Simulation summary

| Crystal | Space group | Method | Result | measured |
|---|---|---|---|---|
| Cu6Sn5 | C2/m | DFT (PBEsol) | modulus of elasticity in shear 40 GPa; modulus of elasticity 104 GPa | Cu6Sn5 (C2/c): shear modulus 32.68 GPa (293 K, from Young's modulus and Poisson's ratio measured in compression); Cu6Sn5 (phase not stated): Young's modulus 124 GPa (polycrystal) |
| (1-10) Cu5InSi2Se8 surface | P1 | r2SCAN meta-GGA | surface energy γ 0.3 J m⁻² | - |
| Ca3WO6 (tricalcium tungstate) | R3 | r2SCAN meta-GGA | formation energy from the elements -3.0 eV/atom | Ca3WO6 (P21/c): formation enthalpy -2930 kJ/mol (298 K, thermochemical tables) |
| (103) BaSrCaH4F2 surface | I4mm | r2SCAN meta-GGA | surface energy γ 0.3 J m⁻² | - |